r2SCAN meta-GGA predicts that trigonal Ca3N2 (P-3m1) (biaxially strained by -2.4% in the (10-10) plane) (remark: without LO-TO splitting) has a top optical phonon of 429 cm-1.

DFT (PBEsol) predicts that BaAgCuSi (R3m) (remark: without LO-TO splitting) has a top optical phonon of 275 cm-1.

r2SCAN meta-GGA gives Cd2InPN4 (Pmn21) (remark: without LO-TO splitting) a top optical phonon of 903 cm-1.

rVV10 predicts that trigonal VHf2S3Se3 (P3m1) (remark: without LO-TO splitting) has a top optical phonon of 323 cm-1.

DFT-LDA gives MgHfIrIn (F-43m) (remark: without LO-TO splitting) a top optical phonon of 300 cm-1.

r2SCAN meta-GGA gives Ba3P2O8 (R-3m) (remark: without LO-TO splitting) a top optical phonon of 1045 cm-1. Experiment gives Ba3P2O8 (R-3m) a highest zone-centre phonon of 1043 cm⁻¹ (powder, Raman).

r2SCAN+rVV10 predicts that CdSn2I6 (C2/m) (+1% uniaxial strain along [100]) (remark: without LO-TO splitting) has a top optical phonon of 141 cm-1.

BEEF-vdW gives HfPt2B2 (I4/mmm) (remark: without LO-TO splitting) a top optical phonon of 872 cm-1.

r2SCAN meta-GGA gives tetragonal Cr2IrAu5 (I4/mmm) (remark: without LO-TO splitting) a top optical phonon of 203 cm-1.

DFT (PBEsol) gives rhombohedral Mg2ScNbO6 (R3) (remark: without LO-TO splitting) a top optical phonon of 761 cm-1.

HISS gives tetragonal Zn2Cu (P4/nmm) (under biaxial strain of -3.6% in the (001) plane, other dimensions fixed) (remark: without LO-TO splitting) a top optical phonon of 239 cm-1.

DFT (PBEsol) predicts that Cd3Nb2O8 (C2/m) (remark: without LO-TO splitting) has a top optical phonon of 823 cm-1.

DFT (PBEsol) gives Ba2TlInBr5Cl (P1) (remark: without LO-TO splitting) a top optical phonon of 179 cm-1.

PET-OMAD-S (machine-learned potential) predicts that tetragonal Cu3SbSe4 (I-42m) (remark: without LO-TO splitting) has a top optical phonon of 204 cm-1.

DFT (PBEsol) gives hexagonal YAuGe (P63mc) (remark: without LO-TO splitting) a top optical phonon of 201 cm-1.

r2SCAN meta-GGA predicts that hexagonal PbTe (P63/mmc) (remark: without LO-TO splitting) has a top optical phonon of 101 cm-1. When PbTe (Fm-3m) is measured, the highest zone-centre phonon is 31.69 cm⁻¹ (300 K, zone-centre TO phonon).

HISS gives Cd4HgSeTe4 (I-4m2) (remark: without LO-TO splitting) a top optical phonon of 175 cm-1.

DFT (PBEsol) predicts that tetragonal Ta4CoSi (I422) (remark: without LO-TO splitting) has a top optical phonon of 429 cm-1.

SevenNet-l3i5 (machine-learned potential) predicts that Cd2Hg2SeS2Te (Pm) (+1% uniaxial strain along [010]) (remark: without LO-TO splitting) has a top optical phonon of 240 cm-1.

rVV10 predicts that trigonal Hf2PtSe6 (P-3m1) (remark: without LO-TO splitting) has a top optical phonon of 217 cm-1.

PET-OMat-S (machine-learned potential) gives Ru2Ni3Ag (P4/mmm) (remark: without LO-TO splitting) a top optical phonon of 247 cm-1.

SOGGA gives cubic ordered Rb0.5K0.5F (Fm-3m) (remark: without LO-TO splitting) a top optical phonon of 193 cm-1.

PBEsol+SOC predicts that tetragonal Pd2PtAu (P4/mmm) (remark: without LO-TO splitting) has a top optical phonon of 203 cm-1.

DFT (PBEsol) predicts that CrB-type YSi (Cmcm) (remark: without LO-TO splitting) has a top optical phonon of 350 cm-1.

DFT (PBEsol) gives triclinic Cd2SnPbGe2P2As2 (P1) (biaxially strained by -0.8% in the (100) plane) (remark: without LO-TO splitting) a top optical phonon of 315 cm-1.

Stillinger-Weber (force field) gives orthorhombic Zn7S3Te4 (Imm2) (+4.5% shear deformation between [001] and [100]) (remark: without LO-TO splitting) a top optical phonon of 458 cm-1.

HISS gives tetragonal ordered Mo0.5W1.5Nb (P4/mmm) (remark: without LO-TO splitting) a top optical phonon of 285 cm-1.

DFT (PBEsol) gives Li2BeSnS4 (I-4) (on the lattice of Li2BeSnSe4) (remark: without LO-TO splitting) a top optical phonon of 441 cm-1.

DFT (PBEsol) gives rhombohedral ordered Ga0.25Al0.75N (R-3m) (-1.5% [1-100] uniaxial strain) (remark: without LO-TO splitting) a top optical phonon of 817 cm-1.

DFT (PBEsol) gives tetragonal ZrAuGe2 (P4/nmm) (at the lattice parameters of ZrCuGe2) (remark: without LO-TO splitting) a top optical phonon of 265 cm-1.

DFT (PBEsol) gives rhombohedral Al2NP (R3m) (remark: without LO-TO splitting) a top optical phonon of 700 cm-1.

r2SCAN meta-GGA predicts that rhombohedral La2Ge2Se (R-3m) (under an applied pressure of 4 GPa) (remark: without LO-TO splitting) has a top optical phonon of 194 cm-1.